| Crystal | Space group | System | measured | Method | Result |
|---|---|---|---|---|---|
| LiScBaSSe₂ | Cmcm, #63 | (100) plane strained biaxially by +2%, remaining dimensions unchanged | - | HISS | calculated smallest direct gap 2.836 eV; energy relative to the unstrained cell 7.285 meV/atom; mean in-plane stress, positive in tension 2.385 GPa |
| TiSnO4 | I41/amd | on the lattice of HfSnO4 | - | DD-PBE0 | calculated smallest direct gap 4.242 eV |
| rocksalt magnesium selenide | - | uniaxial strain ∥ [111]: -2.25%, transverse dimensions constant | - | SCAN+rVV10 | energy relative to the unstrained cell 4.509 meV/atom; uniaxial stress, positive in tension -3.111 GPa |
| ordered InP₀.₅As₀.₅ | R3m, #160 | - | - | PET-OMat-S (machine-learned potential) | lowest optical phonon at the zone centre (negative if imaginary) 37.87 cm⁻¹ |
| SnMnCo₂ | Fm3̄m, #225 | - | formation enthalpy = -62.41 kJ/mol, or -0.1617 eV/atom (powder, 298 K, high-temperature direct synthesis calorimetry) | r²SCAN | energy of formation -0.2 eV per atom |
| rhombohedral AlBiO₃ | R3c, #161 | - | a = 5.375, c = 13.393 Å (trigonal), density = 8.201 g/cm³ (perovskite, from unit-cell volume) | r²SCAN | lattice constant a 5.372 Å; lattice constant c 13.35 Å; density 8.476 g/cm³; mean distance to the nearest neighbour 1.956 Å |
| CaSnN2 | P4/nmm | - | - | r²SCAN | volume 16 Å³ per atom |
| PdCaF₆ | Fm3̄m, #225 | +3% (111) biaxial strain | - | TASK | calculated smallest direct gap 2.598 eV |